Simulation summary

1. CsCl-type ScCu: MS2 lattice constant a 3.232 Å; vs experiment: a = 3.257 Å (experimental lattice constant quoted from earlier work)
2. PrAs (#225): optB88-vdW lattice constant a 6.078 Å; vs experiment: a = 6.01 Å (NaCl type, 298 K)
3. LiV3O8 (P21/m): DFT-HSE06 lattice constant a 6.781 Å, lattice parameter b 3.543 Å, c-axis lattice parameter 11.758 Å, beta 105.08 degrees
4. bcc Nb: vdW-DF-cx lattice constant a 3.277 Å; vs experiment: a = 3.299 Å (298 K)
5. type-I clathrate K$_4$Si$_{23}$: HSE06+D3 lattice constant a 10.151 Å; vs experiment: a = 10.275 Å (clathrate I)
6. Zn3In2S6 (P3m1): DFT-r2SCAN lattice constant a 3.877 Å, c-axis lattice parameter 18.250 Å; vs experiment: a = 3.87, c = 18.9 Å (X-ray diffraction)
7. H-form P$_4$O$_{10}$: PBE+D3 lattice constant a 10.172 Å, c-axis lattice parameter 13.624 Å; vs experiment: a = 10.31, c = 13.3 Å (M-P2O5 (molecular lattice, P4O10 molecules), single crystal, X-ray diffraction)
8. Eu (#229): optB88-vdW lattice constant a 4.282 Å